{"formula": "monoclinic lanthanum nickel manganite (La2NiMnO6)", "sg": "P21/m", "xc": "r2SCAN+U", "bulk modulus [GPa]": 161}
{"formula": "monoclinic W2Al4Si", "sg": "P2/m", "xc": "r2SCAN", "bulk modulus [GPa]": 175}
{"formula": "rhombohedral BeCrN2", "sg": "R3m", "xc": "PBEsol", "bulk modulus [GPa]": 293}
{"formula": "cubic CuIn3O6", "sg": "Ia-3", "xc": "r2SCAN", "bulk modulus [GPa]": 166}
{"formula": "orthorhombic ZrOSe", "sg": "Pnma", "xc": "r2SCAN+rVV10", "bulk modulus [GPa]": 103}
{"formula": "MoF4", "sg": "Fdd2", "xc": "r2SCAN+U+rVV10", "bulk modulus [GPa]": 31}
{"formula": "tetragonal Nb2CoPd9", "sg": "I4/mmm", "xc": "r2SCAN", "bulk modulus [GPa]": 199}
{"formula": "CaSeO4", "sg": "Cmcm", "xc": "r2SCAN", "bulk modulus [GPa]": 41}
{"formula": "LaAsSe", "sg": "Pnma", "xc": "r2SCAN+rVV10", "bulk modulus [GPa]": 72}
{"formula": "NaOsO3", "sg": "R-3", "measured": "NaOsO3 (orthorhombic perovskite, Pnma): bulk modulus 152 GPa (synchrotron XRD compression to 41 GPa)", "xc": "r2SCAN", "bulk modulus [GPa]": 88}
{"formula": "monoclinic Cu5Al3Cr2O10", "sg": "C2/m", "xc": "r2SCAN+U", "bulk modulus [GPa]": 178}
{"formula": "CaLaThB3N6", "sg": "P-1", "xc": "r2SCAN+rVV10", "bulk modulus [GPa]": 133}